{"compound": "AIS", "space_group": "R-3m", "measured": "volume 19.76 Å³/atom (diffraction)", "method": "PET-OMat-S (machine-learned potential)", "volume [Å³/atom]": 20.3}
{"compound": "Ga5CoU", "space_group": "P4/mmm", "measured": "volume 17.24 Å³/atom (diffraction)", "method": "PET-MAD-S 1.6 (machine-learned potential)", "volume [Å³/atom]": 16.6}
{"compound": "Pd8Al", "space_group": "I4/mmm", "method": "MACE-MPA-0 (machine-learned potential)", "volume [Å³/atom]": 15.2}
{"compound": "Ta2TiSiC4", "space_group": "P3m1", "method": "PET-OMat-S (machine-learned potential)", "volume [Å³/atom]": 13.1}